First-principles data

ordered InSe0.625S0.375 (P3m1)
functional: HSE06@PBE
calculated band gap: 1.05 eV

LaKSi4 (Pmmm)
functional: PET-MAD-S 1.6 (machine-learned potential)
volume: 26.3 Å³ per atom

Mn3Ga (P21/m), +1% biaxial strain in the (010) plane
functional: PBE
longest distance from Ga to its first shell of neighbours: 2.688 Å
strain normal to the (010) plane: -0.427 %

Nb2Pd3Te8 (Pbam)
functional: BLYP
remark: doubtful: it includes the strain energy of another functional's geometry
formation energy: -0.36 eV per atom

AlNi3 (Fm-3m)
functional: PBEsol
remark: doubtful
density of states within about 0.2 eV of the Fermi level: 0.749 states/eV per atom

SnPb3C2Ge2 (P3m1)
functional: optB88-vdW
remark: doubtful: it includes the strain energy of another functional's geometry
formation energy: 0.82 eV per atom

Si7C3 (Imm2), at 4 GPa
functional: GFN1-xTB (tight binding)
density of states within about 0.2 eV of the Fermi level: 0.254 states/eV per atom

AuSe2 (Pnnm)
functional: PBE
density: 7.232 g/cm³
mean distance to the nearest neighbour: 2.460 Å
lattice constant a: 5.133 Å
lattice constant c: 3.939 Å
mean distance from the Au site to its 6 nearest neighbours: 2.907 Å

D019 SnTi3
functional: PW91
density of states within about 0.2 eV of the Fermi level: 1.034 states/eV per atom

SnAg2Cd (Fm-3m)
functional: PBEsol
volume: 19.6 Å³ per atom

SnHfO4 (Cmmm)
functional: GLLB-SC
calculated band gap: 4.89 eV

BaSrZr2O6 (Fm-3m)
functional: WC
calculated band gap: 3.14 eV

V3NiP4O16 (Pm)
functional: r2SCAN
largest spin moment on one atom: 1.850 μB

CsAsF6 (R-3), using the CsSbF6 cell parameters
functional: PET-OMAD-S (machine-learned potential)
remark: without LO-TO splitting
highest zone-center phonon: 660 cm⁻¹

NiBr2, sheet
functional: HSE06
ionization energy: 7.40 eV

Pt (Fm-3m)
functional: PBE
volume: 15.6 Å³ per atom
lab value: volume = 15.09 Å³/atom (diffraction)